First-principles data

HSEsol predicts that Sn2P2S6 in Pc has a volume per atom of 23.0 Å^3/atom. Experiment gives Sn2P2S6 (Pc) a volume of 22.86 Å³/atom (diffraction).